Simulation summary

[DFT (PBE)] SbAs (Pm-3m): atomic volume = 23.0 Å³ per atom; vs experimental value: SbAs (R-3m): volume 25.35 Å³/atom (diffraction)
[DFT (PBE)] fluorite-type silicon(IV) oxide (remark: doubtful: it includes the strain energy of another functional's geometry): energy relative to the P3221 phase = 1276 meV/atom